Calculated properties

- Cs2P2SO5 in Imm2: HISS calculated band gap 6.30 eV
- CrMoV2 in F-43m: HSE03 calculated band gap 0.00 eV
- Na5LiO6 in Cm: r2SCAN meta-GGA calculated band gap 2.87 eV
- Cd6HgS6Se in R3m: r2SCAN+rVV10 calculated band gap 0.76 eV
- ordered MgS0.5Se0.5 in I-42d: HSEsol calculated band gap 3.82 eV
- GaAu2Sb in R3m: WC calculated band gap 0.00 eV
- actinium(III) oxide in P-3m1, at p = 16 GPa: HSE06 hybrid DFT calculated band gap 5.20 eV
- Zr2HfSe3S3 in P1: DFT-LDA calculated band gap 0.51 eV
- gallium niobate in C2/m, +1.5% (010) biaxial strain: HSE06 hybrid DFT calculated band gap 5.22 eV
- half-Heusler YPdSb in F-43m, -3.6% biaxial strain in the (001) plane, other dimensions held: HSE06 hybrid DFT calculated band gap 0.39 eV
- GaV in Cmmm: N12-SX calculated band gap 0.00 eV [experiment: GaV (phase not stated): band gap = 0 eV (a metal, no gap)]
- CuAlTe2 in I-42d, -0.8% biaxial strain in the (001) plane: M11 calculated band gap 6.56 eV [experiment: unstrained CuAlTe2 (chalcopyrite, I-42d): band gap = 2.06 eV (300 K)]
- Ac4N2O2BrCl in C222: HSE06 hybrid DFT calculated band gap 1.76 eV
- Ga2CaSiN4 in I-42m: HISS+SOC calculated band gap 3.93 eV
- GaNi2Nb in Immm: DFT (PBEsol) calculated band gap 0.00 eV [experiment: GaNi2Nb (Fm-3m): band gap = 0 eV (a metal, no gap)]
- TiNbAu in P-3m1: r2SCAN+rVV10 calculated band gap 0.00 eV